First-principles data

FeCo3Pt intermetallic [P21/m, No. 11], external pressure of 4 GPa / HSE06 / total magnetic moment per atom: 1.91 μ_B/atom
rock-salt ZnS [Fm-3m], -2.4% biaxial strain in the (001) plane / LDA / atomic volume: 14.8 Å³ per atom; vs experimental value: unstrained ZnS (10-layer polytype, P63mc): volume = 19.76 Å³/atom (diffraction)
PbSnO3 (lead metastannate) [Fd-3m, No. 227], external pressure of 6 GPa / AM05+SOC / calculated VBM–CBM gap: 0.00 eV; vs experimental value: PbSnO3 (Fd-3m) at ambient pressure: band gap = 2.8 eV (powder, UV-vis diffuse reflectance)
hafnium titanium nitride HfTiN [P4/nmm, No. 129] / BEEF-vdW / calculated VBM–CBM gap: 0.00 eV
Sn4S2OSe3Te2 [Pm, No. 6] / r2SCAN+rVV10 / atomic volume: 25.5 Å³ per atom
C12H12S4 [P21/c, No. 14], external pressure of 6 GPa / r2SCAN+D3(BJ) (remark: doubtful: two programs disagree under rVV10) / average electron effective mass: 4.25 m_e
bismuth selenide Bi3Se4 [R-3m, No. 166], uniaxially strained by +1% along [0001] / GFN1-xTB (tight binding) (remark: doubtful: it relaxed to a cell whose proportions differ from the given one's by over 8%) / atomic volume: 25.9 Å³ per atom; vs experimental value: unstrained Bi3Se4 (R-3m): volume = 29.67 Å³/atom (diffraction)
zirconium niobium aluminum carbide Zr3NbAl2C2 [P3m1, No. 156], ε_biax = +2% in the (0001) plane / LDA / average DOS within approximately ±0.2 eV of the Fermi level: 0.387 states/eV per atom
K2NiF4-type distrontium titanate, ε_biax = +1% in the (001) plane / vdW-DF-cx / calculated VBM–CBM gap: 1.94 eV; vs experimental value: unstrained Sr2TiO4 (I4/mmm): band gap = 3.52 eV (powder, 295 K, diffuse reflectance)
Se2S [P1], -3.6% biaxial strain in the (001) plane / HSE06+D3 / calculated lowest direct bandgap: 2.342 eV / directional harmonic mean hole mass ⟨1/m_h*⟩⁻¹: 1.109 m_e / ΔE vs. the undeformed cell: 3.416 meV per atom / average in-plane stress (tensile positive): -0.432 GPa
RbZn4As3 [P4/mmm], +1% biaxial strain in the (001) plane / PBEsol / out-of-plane strain ε_⊥ for the (001) orientation: -0.962 %
yttrium copper arsenide Y3Cu4As4 [Immm, No. 71] / PBEsol (remark: without LO-TO splitting) / maximum zone-center phonon frequency (no LO-TO splitting): 295 cm^-1
Ta5Rh [Cmmm] / PET-OMAD-S (machine-learned potential) / atomic volume: 16.9 Å³ per atom
strontium calcium niobium oxide SrCaNb2O6 [Pmn21, No. 31], +2.25% axial strain along [010] at fixed cross-section / PBEsol+DMFT / largest persistent d-electron local moment in the paramagnet: 0.235 μB / largest instantaneous d-shell moment m_inst: 1.498 μB / mass enhancement factor: 1.287
Cs6RbKHg4P4 [Cm, No. 8] / HSE06 / average electron effective mass: 0.95 m_e
Hg2Cd4S3Se3 [P3m1, No. 156], ε_biax = -0.8% in the (0001) plane / HSE06 / calculated VBM–CBM gap: 0.98 eV
Mg3Pd4Al2 [P-3m1] / r2SCAN-L / average DOS within approximately ±0.2 eV of the Fermi level: 0.360 states/eV per atom
hafnium cobalt silicide HfCoSi [Pnma, No. 62], ε_biax = -2% in the (010) plane / r2SCAN / average DOS within approximately ±0.4 eV of the Fermi level: 0.657 states/eV per atom / ΔE vs. the undeformed cell: 12.89 meV per atom / average in-plane stress (tensile positive): -7.299 GPa
tin sulfide Sn5S7 [P-3m1, No. 164], ε_biax = +0.8% in the (0001) plane / r2SCAN+rVV10 / out-of-plane strain ε_⊥ for the (0001) orientation: -0.914 %
Mg2TiO4 (dimagnesium titanate) [Imma, No. 74], external pressure of 8 GPa / HSE06 / calculated lowest direct bandgap: 5.226 eV
TlSbTe2 [R3m] / HSE06 / heat of formation: -0.23 eV/atom
UCu2P2O10 [C2/m, No. 12], ε_biax = +1% in the (010) plane / r2SCAN / largest local magnetic moment (spin contribution): 0.715 μB / ΔE vs. the undeformed cell: 1.208 meV per atom / average in-plane stress (tensile positive): 1.457 GPa
NbVRh6 intermetallic [P-6m2, No. 187] / HSE06 / average DOS within approximately ±0.2 eV of the Fermi level: 0.474 states/eV per atom
Hg4LaZn intermetallic [Pmma, No. 51] / HSE12s / average DOS within approximately ±0.4 eV of the Fermi level: 0.327 states/eV per atom
gallium aluminum phosphide GaAl2P3 [P3m1, No. 156] / PBEsol / total (electronic + ionic) dielectric constant: 11.2
CsRb3Cu2Sn2 intermetallic [Pm, No. 6] / PET-OMAD-S (machine-learned potential) (remark: without LO-TO splitting) / maximum zone-center phonon frequency (no LO-TO splitting): 255 cm^-1
hafnium telluride Hf3Te2 [I4/mmm, No. 139], ε_biax = +2.4% in the (001) plane / HSE06+D3(BJ) / calculated VBM–CBM gap: 0.00 eV
C6H8N3O5Re [P-1, No. 2], external pressure of 2 GPa / optB86b-vdW / calculated VBM–CBM gap: 3.13 eV
In2AlSbAs2 [Imm2] / r2SCAN / calculated VBM–CBM gap: 0.40 eV
2H-molybdenum(IV) telluride, ε_biax = +1.5% in the (11-20) plane / rVV10 / directional harmonic mean hole mass ⟨1/m_h*⟩⁻¹: 1.453 m_e / ΔE vs. the undeformed cell: 3.061 meV per atom / average in-plane stress (tensile positive): 1.188 GPa
ZrRh6Ga [P4/mmm] / r2SCAN / heat of formation: -0.53 eV/atom
Cu4Zr2Te5S [Cm, No. 8], ε_biax = +4.5% in the (001) plane / HSE06 / largest S–ligand distance in the first coordination shell: 2.703 Å / out-of-plane strain ε_⊥ for the (001) orientation: -3.080 %